DFT results

1. orthorhombic CsPbBr3 [Pnma]: HSE total (electronic + ionic) dielectric constant 31.0; vs experimental value: static permittivity = 20.5 (MHz dielectric measurement)
2. rock-salt PbTe [Fm-3m]: r²SCAN+D4 total (electronic + ionic) dielectric constant 432.0; vs experimental value: static permittivity = 412
3. rock-salt RbF: HSE total (electronic + ionic) dielectric constant 7.0; vs experimental value: static permittivity = 6.5 (NaCl structure, 300 K)
4. CoBr2 [P-3m1]: PBE+D3 (remark: D3 may have made this false) total (electronic + ionic) dielectric constant 10.8